According to HSE06, NaO8Rb4TaY2 (Cmce) has a computed band gap of 4.57 eV.
According to HSE06, NaBiO3 (P-31c) has a computed band gap of 2.68 eV. In the lab, NaBiO3 (R-3) shows a band gap of 2.6 eV.
According to HSE06, O7S2Si4 (C2/c) has a computed band gap of 3.18 eV.
According to r2SCAN, LiMg3N4SrY (P3m1) has a computed band gap of 1.99 eV.
At the HSE06 level, Cr2O6W (P-31m) shows a computed band gap of 2.91 eV.
According to HSE06, ScIn7O12 (R-3) has a computed band gap of 3.07 eV.
According to HSE06, Sr2CuTeF3 (P4/nmm) has a computed band gap of 2.76 eV.
According to HSE06, ClF35Ga8GdIn3 (P1) has a computed band gap of 5.24 eV.
At the r2SCAN+rVV10 level, CsMgP (P4/nmm) shows a computed band gap of 1.54 eV.
According to HSE06, GeMn2O6 (Pbcn) has a computed band gap of 2.97 eV.
At the r2SCAN level, As2InTe2Y3 (R-3m) shows a computed band gap of 0.00 eV.
At the r2SCAN level, Zn9In(CN2)10 (P1) (no spin) shows a computed band gap of 2.10 eV.
According to PBE0, AcNO3Sr3 (Immm) has a computed band gap of 2.14 eV.
At the HSE06 level, BCN (Cc) shows a computed band gap of 1.83 eV.
According to HSEsol, dimagnesium silicate (Fd-3m) has a computed band gap of 7.10 eV. Measurements on Mg2SiO4 (forsterite, Pnma) find a band gap of 8.8 eV.
At the HSE06 with spin-orbit coupling level, kesterite Cu2CdGeS4 (I-4) shows a computed band gap of 1.66 eV. In experiments on Cu2CdGeS4 (orthorhombic wurtzite-like, Pmn21), the band gap is 2.05 eV (quoted from earlier experiment).